Simulation summary

We ran PET-OMAD-S+D3(BJ) (machine-learned potential) on C2H8IN (C2/m) (remark: without LO-TO splitting) and found that its highest Γ-point phonon frequency is 3037 cm-1. When Pd2AuMg (P42/mmc) is calculated with PET-OMat-S (machine-learned potential), the elastic constant C11 is 118.4 GPa, the elastic constant C12 is 129.7 GPa, the elastic constant C13 is 115.4 GPa, the elastic constant C33 is 130.8 GPa and the elastic constant C44 is 76.78 GPa. We ran LDA on SO2 (P21) (at a pressure of 0.5 GPa) and found that its calculated bandgap is 2.56 eV. We ran r2SCAN on Pd5Ag (C2/m) (+2% biaxial (001) strain at constant perpendicular cell length) and found that its mean nearest-neighbour distance is 2.792 Å, its shortest center-to-vertex distance in the Pd coordination polyhedron is 2.792 Å and its longest Pd bond length in the first coordination shell is 2.886 Å. When Bi2CN2O2 (P-3m1) is calculated with HSE06, the calculated lowest direct bandgap is 3.354 eV. When HfNbCGe (P-3m1) (under biaxial strain of +1.2% in the (11-20) plane) is calculated with r2SCAN, the near-Fermi-level density of states (DOS, window half-width ≈ 0.2 eV) is 0.367 states/eV per atom, the strain energy is 4.158 meV per atom and the average in-plane stress (tensile positive) is 3.703 GPa. When Pt2NiAl3 (Ibam) is calculated with LDA, the cell volume per atom is 15.9 A^3/atom. When PbCd2ZnSe4 (Cm) is calculated with r2SCAN, the cell volume per atom is 29.0 A^3/atom. We ran LDA on W2MoSe4Te2 (P3m1) (-0.75% biaxial strain in the (0001) plane) and found that its hole effective mass (harmonic mean over directions) is 0.665 mₑ. We ran PBEsol on Y2NiSnO6 (P4/mmm) and found that its ρ_calc is 6.322 g cm⁻³, its mean nearest-neighbour distance is 2.047 Å, its lattice parameter a is 3.873 Å, its lattice parameter c is 7.900 Å and its mean bond length between the Y site and its 12 nearest neighbours is 2.770 Å. When Mo4Cr (I4/m) is calculated with PET-OMat-S (machine-learned potential), the elastic constant C44 is 87.43 GPa, the ν_VRH is 0.311, the polycrystalline P-wave velocity is 6.259 km/s, the speed of sound (shear waves, polycrystal) is 3.277 km/s and the elastic-constant Debye temperature T_D is 442.6 K. When Mn3FeAl4 (P4/mmm) is calculated with PET-OMat-S (machine-learned potential) (remark: doubtful: it relaxed to a cell whose proportions differ from the given one's by over 8%), the modulus of rigidity (Hill average) is 75.71 GPa, the Hill Young's modulus E_H is 192.8 GPa, the elastic constant C11 is 275.4 GPa, the elastic constant C12 is 81.72 GPa, the elastic constant C13 is 116.0 GPa and the elastic constant C33 is 145.1 GPa. When H8N2ClF (F-43m) is calculated with HSE06, the calculated lowest direct bandgap is 7.087 eV and the hole effective mass (harmonic mean over directions) is 1.866 mₑ. When LaNi2Sb2 (I4/mmm) is calculated with r2SCAN, the lowest ω_opt(Γ) (< 0 if imaginary) is -53.38 cm-1. Experimentally, unstrained MoNi4 (I4/m) has a band gap of 0 eV (metallic, no gap). When MoNi4 (I4/m) (+0.75% uniaxial strain along [110]) is calculated with SCAN+rVV10, the calculated bandgap is 0.00 eV. When Cs3Li3As2 (R-3m) is calculated with MACE-MPA-0 (machine-learned potential), the bulk elastic modulus is 15 GPa. When SrSnZr2O6 (R3) (at a pressure of 16 GPa) is calculated with r2SCAN, the cell volume per atom is 12.7 A^3/atom. We ran HSE12s+SOC on ordered AlP0.2As0.6Sb0.2 (Imm2) (fixed Ga5PAs3Sb cell) and found that its calculated lowest direct bandgap is 1.563 eV and its hole effective mass (harmonic mean over directions) is 0.286 mₑ. We ran HISS+SOC on NbV3 (P4/nmm) (remark: doubtful: it relaxed to a cell whose proportions differ from the given one's by over 8%) and found that its near-Fermi-level density of states (DOS, window half-width ≈ 0.2 eV) is 0.800 states/eV per atom. We ran optPBE-vdW on Ca3Y (Cmmm) and found that its E_form is 0.08 eV atom⁻¹. We ran LDA on LaAsO3 (R3m) (remark: doubtful: it relaxed to a cell whose proportions differ from the given one's by over 8%) and found that its elastic constant C13 is 40.42 GPa, its elastic constant C33 is 23.40 GPa, its elastic constant C44 is 13.43 GPa, its ν_VRH is 0.383, its polycrystalline P-wave velocity is 3.731 km/s and its speed of sound (shear waves, polycrystal) is 1.627 km/s. When ordered Sc2In0.5Al0.25Ga0.25 (Imm2) (under biaxial strain of +3% in the (100) plane) is calculated with PBEsol, the cell volume per atom is 22.1 A^3/atom. We ran PBEsol on NbMo2CrN2 (P4mm) and found that its cell volume per atom is 11.6 A^3/atom. We ran PBEsol on AlB2-type CrB2 (P6/mmm) (+3% biaxial strain in the (0001) plane, other dimensions held) and found that its mean nearest-neighbour distance is 1.935 Å, its shortest center-to-vertex distance in the B coordination polyhedron is 1.758 Å and its longest B bond length in the first coordination shell is 1.758 Å. When SrSnO3 (Pnma) is measured, the volume is 13.13 Å³/atom (diffraction). When cubic SrSnO3 is calculated with r2SCAN, the cell volume per atom is 13.5 A^3/atom. We ran PBEsol on KFeF6 (R-3) and found that its calculated bandgap is 1.54 eV. When Cs2UO2Cl4 (C2/m) is calculated with r²SCAN+D4, the static dielectric constant ε_0 is 5.9. We ran OFR2 on La2Ni3ZnSb4 (P-4m2) (-0.5% uniaxial strain along [110]) (remark: doubtful: the average over energy may be far from the value at the Fermi level itself, and can even change the other way) and found that its near-Fermi-level density of states (DOS, window half-width ≈ 0.2 eV) is 0.394 states/eV per atom. When IrCr2PO8 (Cmmm) is calculated with PBEsol, the cell volume per atom is 9.2 A^3/atom. When Ir2AgCu3Al2 (R3m) (under biaxial strain of -1% in the (0001) plane) is calculated with PBEsol, the near-Fermi-level density of states (DOS, window half-width ≈ 0.2 eV) is 0.444 states/eV per atom, the strain energy is 3.541 meV per atom and the average in-plane stress (tensile positive) is -4.050 GPa. When Ag4Cu5 (I4/mmm) is calculated with OFR2, the calculated bandgap is 0.00 eV. We ran PBEsol on Ca2AuZn2 (Immm) and found that its cell volume per atom is 21.8 A^3/atom.